At the r2SCAN level, K2Be3Se4 (P2/c) shows an atomic volume of 21.8 A^3/atom.
According to r²SCAN+rVV10, K4CeY3Se8 (R-3m) has an atomic volume of 29.2 A^3/atom.
According to r2SCAN, rhombohedral RbNp(AsO4)2 (R-3, rhombohedral) has an atomic volume of 17.5 A^3/atom.
According to r²SCAN+rVV10, monoclinic Rb3DyBi2S6 (C2/m, monoclinic) has an atomic volume of 27.9 A^3/atom.
According to r²SCAN+rVV10, tetragonal BaFeC (P4/nmm, tetragonal) has an atomic volume of 20.4 A^3/atom.
According to r2SCAN, CeTcH4 (Ama2) has an atomic volume of 10.0 A^3/atom.
At the r2SCAN level, tetragonal Mg2Cu5Zn (P4/mmm, tetragonal) shows an atomic volume of 13.2 A^3/atom.
According to r2SCAN, Sc13Co2 (P-1) has an atomic volume of 22.9 A^3/atom.
According to r2SCAN, tetragonal Ca2ScAlO (P4/mmm, tetragonal) has an atomic volume of 20.2 A^3/atom.
At the r2SCAN level, trigonal CaAu2Zn2In (P-3m1, trigonal) shows an atomic volume of 20.0 A^3/atom.
According to r2SCAN, Mg6Ni16Ge7 (Fm-3m) has an atomic volume of 12.9 A^3/atom.
In the lab, C34H28N4 (C2/m) shows a volume of 10.25 Å³/atom (296 K, diffraction). At the r²SCAN+rVV10 level, monoclinic C34H28N4 (C2/m, monoclinic) shows an atomic volume of 9.6 A^3/atom.